Sr2GeS4 in #11 by r2SCAN => shear modulus 15 GPa, Young's modulus 39 GPa
C-type ytterbium pyrosilicate by r2SCAN => shear modulus 67 GPa, Young's modulus 175 GPa; vs lab value: shear modulus 62 GPa, Young's modulus 162 GPa
HfCoP in Pnma by r2SCAN => shear modulus 131 GPa, Young's modulus 329 GPa
SrBi2Te4 in #166 by r2SCAN => shear modulus 14 GPa, Young's modulus 35 GPa
Hf2Sn in #194 by r2SCAN => shear modulus 60 GPa, Young's modulus 155 GPa
In15RhSe16S8 in #1 by r2SCAN+rVV10 => shear modulus 9 GPa, Young's modulus 22 GPa
LiTi2O4 in C2/m by r2SCAN => shear modulus 68 GPa, Young's modulus 179 GPa
CuNi3O4 in #65 by r2SCAN+U+rVV10 => shear modulus 92 GPa, Young's modulus 240 GPa
YGe64 in P-43m by r2SCAN => shear modulus 34 GPa, Young's modulus 86 GPa
Zr3C in #166 by r2SCAN => shear modulus 46 GPa, Young's modulus 123 GPa
Na2ZnSnO4 in #10 by r2SCAN+rVV10 => shear modulus 66 GPa, Young's modulus 166 GPa
In2GeS in #122 by r2SCAN+rVV10 => shear modulus 23 GPa, Young's modulus 60 GPa
NiC8O2N6H12S2 in #14 by r2SCAN+rVV10 => shear modulus 5 GPa, Young's modulus 13 GPa
Li8Pb3 in #166 by r2SCAN => shear modulus 22 GPa, Young's modulus 52 GPa
CuPdAsSe2 in #14 by r2SCAN => shear modulus 17 GPa, Young's modulus 45 GPa
2H-YCuO2 in P63/mmc by r2SCAN+U+rVV10 => shear modulus 35 GPa, Young's modulus 96 GPa